Q: What does r2SCAN meta-GGA give for ZrSc₄Cd (space group No. 123)?
A: The volume is 23.6 Å³ per atom.

Q: What does HSE06 hybrid DFT give for Zn₂CdTe₃ (space group No. 9) (+1.5% biaxial strain parallel to (001))?
A: The calculated smallest direct gap is 1.767 eV.

Task: estimate the vdW-DF2 result for Al₃NP₂ (space group No. 44) (at a pressure of 10 GPa).
Answer: calculated smallest direct gap 0.760 eV

Q: What does SG4 give for InSc₇N₈ (space group No. 123)?
A: The volume is 11.4 Å³ per atom.

Task: estimate the r2SCAN meta-GGA result for Mg2SnGeAs3P (space group P1).
Answer: hole mass (harmonic mean over directions) 0.240 m_e, highest zone-centre vibration of the computed cell 355.4 cm⁻¹ and energy of mixing from Mg2SnGeP4 and Mg2SnGeAs4 in the I-4 structure 1.856 meV/atom

Task: estimate the r²SCAN-L result for AuSr₂ (space group No. 164).
Answer: volume 42.0 Å³ per atom

Task: estimate the HSE12s result for AlNi₂Mg (space group No. 123) (+1.5% [110] uniaxial strain) (remark: without LO-TO splitting).
Answer: top optical phonon 321 cm⁻¹

Task: estimate the DFT (PBEsol) result for ZnLa2 (space group Cmcm).
Answer: lowest optical phonon at the zone centre (negative if imaginary) 15.20 cm⁻¹

Q: What does r2SCAN meta-GGA give for ZnMg₅ (space group No. 187)?
A: The density of states within about 0.2 eV of the Fermi level is 0.353 states/eV per atom, the Drude plasma energy (mean over directions) is 6.699 eV, the Drude plasma energy (in the basal plane) is 6.520 eV, the Drude plasma energy (along c) is 7.045 eV, the resistivity times mean free path, ρλ (mean over directions) is 12.05 10⁻¹⁶ Ω m² and the resistivity times mean free path, ρλ (in the basal plane) is 12.46 10⁻¹⁶ Ω m².

Experimentally, unstrained In2Pt (Fm-3m) has a volume of 21.37 Å³/atom (diffraction).
Task: estimate the DFT-LDA result for In₂Pt (space group No. 225) (+2.4% biaxial strain parallel to (111)).
Answer: volume 21.6 Å³ per atom

Experimentally, AlCuTe2 (I-42d) at ambient pressure has a band gap of 2.06 eV.
Task: estimate the HSE06 hybrid DFT result for chalcopyrite AlCuTe₂ (at a pressure of 0.5 GPa).
Answer: calculated band gap 2.24 eV

Task: estimate the DFT (PBEsol) result for Mg₄GeSe₃S₂ (space group No. 8).
Answer: calculated smallest direct gap 1.296 eV

Experimentally, TiNi2Ga (Fm-3m) has a volume of 12.71 Å³/atom (diffraction).
Task: estimate the SevenNet-l3i5 (machine-learned potential) result for Heusler TiNi2Ga (space group Fm-3m).
Answer: volume 12.8 Å³ per atom

Task: estimate the WC result for InRh₄ZrMg₂ (space group No. 123) (remark: doubtful: the average over energy may be far from the value at the Fermi level itself, and can even change the other way).
Answer: density of states within about 0.2 eV of the Fermi level 0.230 states/eV per atom

Task: estimate the DFT (PBEsol) result for SnGaAu (space group No. 216).
Answer: elastic Debye temperature 139.6 K

When unstrained BiY2O2 (I4/mmm) is measured, the band gap is 0 eV (a metal, no gap).
Q: What does HSE06 hybrid DFT give for BiY₂O₂ (space group No. 139) (-2.4% biaxial strain parallel to (100))?
A: The calculated band gap is 0.00 eV.

Q: What does r2SCAN meta-GGA give for Ta4SiC2Sb (space group P-6m2)?
A: The density is 12.65 g/cm³, the mean distance to the nearest neighbour is 2.349 Å, the lattice constant a is 3.305 Å, the lattice constant c is 12.45 Å and the mean distance from the Ta site to its 3 nearest neighbours is 2.220 Å.

Q: What does HSE06 hybrid DFT give for Ag₄SiGeTe₆ (space group No. 8)?
A: The volume is 31.1 Å³ per atom.

Q: What does r2SCAN meta-GGA give for CrPbF₆ (space group No. 148) (cell parameters taken from PbMoF₆) (remark: doubtful: it relaxed to a cell whose proportions differ from the given one's by over 8%; without LO-TO splitting)?
A: The top optical phonon is 570 cm⁻¹.

Q: What does BEEF-vdW give for InPtPdTi (space group No. 216)?
A: The density of states within about 0.2 eV of the Fermi level is 0.867 states/eV per atom and the mean Fermi velocity is 2.983 10⁵ m/s.

Task: estimate the DFT (PBEsol) result for GeZr2C3 (space group P3m1) (remark: doubtful).
Answer: static permittivity 24.6

In experiments on CsICl2 (R-3m), the formation enthalpy is -511 kJ/mol (powder, reaction calorimetry with aqueous silver nitrate).
Q: What does DFT (PBEsol) give for CsICl₂ (space group No. 194)?
A: The energy of formation is -1.23 eV per atom.

Task: estimate the PBEsol+D3 result for Ca₂LiSbO (space group No. 123) (remark: without LO-TO splitting).
Answer: top optical phonon 334 cm⁻¹

Task: estimate the DFT-LDA result for TaAlBa₂O₆ (space group No. 225).
Answer: volume 12.3 Å³ per atom